| formula | space group | system | measured | method | remark | result |
|---|---|---|---|---|---|---|
| Pt7Al | Fm-3m | - | - | GFN1-xTB (tight binding) | - | volume 16.3 A^3/atom |
| Ir2Co2RhAl5 | C2/m | - | - | PBEsol | - | average of the 14 shortest interatomic distances from the Rh site 2.712 Å |
| Pd₃SeS₅ | R3, #146 | under biaxial strain of +1% in the (0001) plane | - | HSE06+D3(BJ) | - | computed bandgap 0.00 eV |
| RaCr₂Bi₂ | I4/mmm, #139 | - | - | HSE06 | - | net magnetization 0.00 μB/atom |
| WTiPt₂ | Cmmm, #65 | - | - | SevenNet-l3i5 (machine-learned potential) | - | volume 15.4 A^3/atom |
| K₆Fe₂O₅ | Cm, #8 | +1.6% strain along the [001] axis, no transverse cell relaxation | - | PBEsol | doubtful | m_e* 1.29 m_0 |
| LiCd₂GaSe₃S | Cc, #9 | - | - | PBEsol | - | volume 24.7 A^3/atom |
| TaFe₃ | Pm3̄m, #221 | - | - | PBEsol+DMFT | - | long-time d-shell moment in the paramagnet (maximum over sites) 0.738 Bohr magnetons; highest instantaneous on-site magnetic moment of the d electrons 1.887 Bohr magnetons; mass enhancement m*/m 2.082 |
| CO₂-III | - | at p = 4 GPa | - | BEEF-vdW | - | m_e* 0.77 m_0 |
| VFe₃ | I4/mmm, #139 | - | - | WC | doubtful | density of states within about 0.2 eV of the Fermi energy 0.739 states/eV per atom; ⟨v_F⟩ 3.729 10⁵ m/s; spin polarization near the Fermi level -40.74 %; maximum site-projected spin moment 2.267 Bohr magnetons |
| BaTeBr₆ | C2/m, #12 | - | - | WC | - | formation enthalpy -1.36 eV/atom |
| Na4TeO5 | I4 | -0.5% biaxial strain in the (110) plane | unstrained Na4TeO5 (P-1): volume 11.88 Å³/atom (diffraction) | PBEsol | - | volume 12.8 A^3/atom |
| Mg₂Zn₅STe₆ | Cm, #8 | - | - | HSE06 | - | average of the 4 shortest interatomic distances from the Zn site 2.626 Å |
| LiAg₂TaSe₄ | I4̄, #82 | uniaxially strained by -4.5% along [100] | - | r2SCAN | doubtful | orientationally averaged effective hole mass (harmonic average) 1.474 m_0 |
| Al3GaP4S12Se4 | P1 | -1% biaxial strain in the (001) plane | - | HSE06 | - | computed bandgap 3.07 eV |
| Pd₅Ga | Pmmn, #59 | - | - | PET-OMAD-S (machine-learned potential) | - | formation enthalpy -0.34 eV/atom |
| ScSb3Se4Te2 | Cm | -3% uniaxial strain along [010], other dimensions held | - | LDA | - | m_e* 0.29 m_0 |
| C₂N₄O₄Se₃ | C2/c, #15 | with the lattice vectors of C₂N₄O₄S₃ | - | rVV10 | doubtful | m_e* 1.74 m_0 |
| In₅GaP₆ | P3m1, #156 | +2% equibiaxial strain in (0001), other strain components zero | - | HSE06@PBE | - | computed bandgap 0.96 eV |
| CaAuP | P-6m2 | - | CaAuP (P63/mmc): volume 20.47 Å³/atom (diffraction) | PBEsol | - | volume 20.3 A^3/atom |
| YMgAl₄ | F4̄3m, #216 | - | - | HSE12s | - | computed bandgap 0.00 eV |
| Heusler Mn₂VAl | - | - | saturation moment per atom 0.4575 μB (polycrystal, 5 K, SQUID VSM magnetisation) | LDA | - | net magnetization 0.47 μB/atom |
| Be₂Si₂P₃As | C2, #5 | - | - | PBEsol | - | m_e* 0.32 m_0 |
| Sb₇AlN₄P₄ | P3m1, #156 | - | - | PBEsol | - | volume 23.3 A^3/atom |